Computed values

| Crystal | Symmetry | Case | Functional | Remark | Result | experiment |
|---|---|---|---|---|---|---|
| Mg2ZnAs2 | P3m1 | - | r2SCAN+rVV10 | - | density 4.42 g/cm³; energy above competing phases 5 meV/atom; cohesive energy 2.89 eV/atom | - |
| triclinic Ca7Zn24SnO32 | P1 | without spin polarization | B3LYP | - | computed band gap 1.66 eV | - |
| Mg5CdO6 | C2/m | - | DFT-r2SCAN | - | elongation of the equilibrium shape 1; flatness of the equilibrium shape 1.002; share of the equilibrium shape on its main form of face 67 %; mean surface energy of the equilibrium shape 0.96 J/m²; formation energy of a 5 nm particle -2.543 eV per atom; sphericity of the equilibrium shape 0.81 | - |
| tetragonal RuIn2 | P4/mmm | - | DFT-r2SCAN | - | volume 21.1 Å³/atom | - |
| rhombohedral Cs2Pd2Hg | R-3m | - | r2SCAN+rVV10 | - | volume 41.0 Å³/atom | - |
| tetragonal Fe4CoAl | P4/mmm | - | DFT-r2SCAN | - | density 7.21 g/cm³; energy above competing phases 74 meV/atom; cohesive energy 4.63 eV/atom; states at Fermi level 0.59 per eV per atom | - |
| Ba2In2O5 | Ima2 | - | r2SCAN+rVV10 | - | computed least direct gap 1.34 eV | optical gap = 2.94 eV (at an unstated temperature, by diffuse reflectance spectroscopy, on a polycrystal) |
| stannite CuZn2InS4 | I-42m | Mn on In's site | the study of a defect (r2SCAN, along one configuration coordinate) | - | width of the defect's emission band at half its height, at 300 K 0.18 eV | - |
| tetragonal Sc8Zr24C | P4/mmm | without spin polarization | DFT-r2SCAN | - | computed band gap 0.00 eV | - |
| AlTaO3 | C2/m | - | a calculation of effective masses (r2SCAN on HSE06's structure, without spin-orbit coupling) | - | density-of-states mass of the electrons 1.33 mₑ; density-of-states mass of the holes 3.70 mₑ; mean hole mass 1.47 mₑ; electrons' least distance to the next band, among the states near their edge 0.34 eV; electron mass in the lightest direction 0.70 mₑ; electron mass in the heaviest direction 3.02 mₑ | - |
| cubic ZrRhAs | F-43m | (111)-oriented surface | DFT-r2SCAN | may be polar | surface energy 1.94 J/m2 | - |
| cubic ScB12 | - | (100)-oriented surface | DFT-r2SCAN | - | surface energy 2.55 J/m2 | - |